Simulation summary

According to PBE, Al2GaAs2Sb (space group Cm) has a calculated VBM–CBM gap of 0.67 eV. At the TASK level, GaLuO3 (space group P3m1) (ε_biax = -2.4% in the (0001) plane) shows a calculated VBM–CBM gap of 2.27 eV. Measurements on Al3GaO6 (alloy, R-3c) find a band gap of 7.88 eV (film, XPS energy-loss onset). According to HSE06@PBE, Al3GaO6 (space group R3) has a calculated smallest valence-to-conduction band gap at the same k-point of 6.408 eV. At the r2SCAN level, NbTi2N3 (space group P-3m1) shows a density of electronic states g(E) within roughly 0.2 eV on either side of the Fermi level of 0.438 states/eV per atom. According to WC, NiCdMgO3 (space group Cmc2_1) (with the lattice vectors of MgCdZnO3) has a density of electronic states g(E) within roughly 0.4 eV on either side of the Fermi level of 0.329 states/eV per atom, a spin polarisation in the vicinity of the Fermi level of -91.50 % and a largest on-site spin moment of 1.556 μ_B. At the PBE level, Si2CSn (space group Pmm2) shows a V/N of 17.7 Å^3/atom. At the PET-OMAD-S (machine-learned potential) level, In2AlP2Bi (space group P3m1) shows a Hill-averaged shear modulus G_H of 15.26 GPa, a VRH Young's modulus of 41.90 GPa, an elastic stiffness coefficient c11 of 75.46 GPa, an elastic stiffness coefficient c12 of 44.91 GPa, an elastic stiffness coefficient c13 of 38.77 GPa and an elastic stiffness coefficient c33 of 100.3 GPa. At the PBEsol level, Zr3N4 (space group Fd-3m) (remark: without LO-TO splitting) shows a highest-frequency Γ mode without LO–TO splitting of 776 1/cm. At the PBE level, lithium persulfide (space group P6_3/mmc) shows a calculated smallest valence-to-conduction band gap at the same k-point of 1.044 eV. According to PBEsol+U, ZnMnS2 (space group Cm) (remark: doubtful) has a reciprocal of the direction-averaged inverse hole effective mass of 0.670 m₀. At the PET-OMat-S (machine-learned potential) level, Ni3PtSi4 (space group Pm) (ε_biax = -1% in the (001) plane) shows an E_strained − E_unstrained of 2.137 meV per atom and an average of the two in-plane principal stresses (tension taken as positive) of -2.658 GPa. At the PET-MAD-S 1.6 (machine-learned potential) level, V2ScN2Cl (space group P-6m2) shows a softest optical mode frequency at q = 0 (negative if unstable) of 133.8 1/cm. According to PBE, PtIrSi2 (space group Pmn2_1) (with the lattice vectors of IrNiSi2) has a D(E_F) of 0.123 states/eV per atom. According to r²SCAN+D3(BJ), NbH5 (space group I4/m) has a ρ_calc of 4.564 g/cm³, an avg. NN distance r_NN of 1.526 Å, a unit-cell parameter a of 4.600 Å, a length of lattice vector c of 3.368 Å and an average distance from the H site to its first coordination shell of 1.494 Å. As measured, SrSe (Fm-3m) at ambient pressure has a volume of 30.23 Å³/atom (diffraction). According to SCAN, rock-salt strontium selenide (space group Fm-3m) (under 8 GPa pressure) has a V/N of 26.9 Å^3/atom. According to HSE06@PBE, ZnCdTe2 (space group R3m) (ε_biax = -1.5% in the (0001) plane) has a calculated smallest valence-to-conduction band gap at the same k-point of 1.711 eV. At the PET-MAD-S 1.6 (machine-learned potential) level, CsKHfF6 (space group P3m1) shows a bulk modulus B of 26 GPa. According to r2SCAN, SnGe3Se4 (space group Pm) has a calculated smallest valence-to-conduction band gap at the same k-point of 1.027 eV. When Zr5Sn3 (P63/mcm) is measured, a = 8.461, c = 5.777 Å (hexagonal Mn5Si3-type, powder XRD Rietveld refinement). According to PBEsol, Zr5Sn3 (space group P63/mcm) has a ρ_calc of 7.665 g/cm³, an avg. NN distance r_NN of 2.885 Å, a unit-cell parameter a of 8.426 Å, a length of lattice vector c of 5.724 Å and an average distance from the Zr site to its first coordination shell of 3.258 Å. At the PBE level, Al2CuNi (space group P-6m2) (with the lattice vectors of AgCuAl2) shows a density of electronic states g(E) within roughly 0.2 eV on either side of the Fermi level of 0.442 states/eV per atom, a direction-averaged Drude plasma frequency of 5.856 eV, a basal-plane Drude plasma energy ħω_p of 5.399 eV, a Drude plasma energy ħω_p along the c axis of 6.677 eV, a mean ρ_0 × λ over crystal directions of 10.70 10⁻¹⁶ Ω m² and a basal-plane ρλ of 10.73 10⁻¹⁶ Ω m². According to PBE, BaCaTi2O6 (space group P4mm) has a unit-cell parameter a of 3.890 Å, a length of lattice vector c of 8.629 Å, a ρ_calc of 4.693 g/cm³, an avg. NN distance r_NN of 2.025 Å, a shortest Ba nearest-neighbour distance of 2.751 Å and a maximum distance from Ba to its first-shell neighbors of 2.800 Å. According to PBE+D3(BJ), PtTaS4 (space group P2/m) has a unit-cell parameter a of 5.490 Å, a lattice constant b of 3.496 Å, a length of lattice vector c of 5.971 Å, a ρ_calc of 7.308 g/cm³, an avg. NN distance r_NN of 2.425 Å and a lattice angle β of the conventional cell of 90.52 degrees. In experiments on unstrained GeS (orthorhombic distorted rocksalt, Pnma), the band gap is 1.7 eV. At the HSE06@PBE level, orthorhombic germanium monosulfide (space group Pnma) (ε_biax = -1.5% in the (100) plane) shows a calculated VBM–CBM gap of 1.26 eV. Measurements on Sn3Th5 (P63/mcm) find a volume of 30.53 Å³/atom (diffraction). According to PBEsol, Sn3Th5 (space group P6_3/mcm) has a V/N of 29.9 Å^3/atom.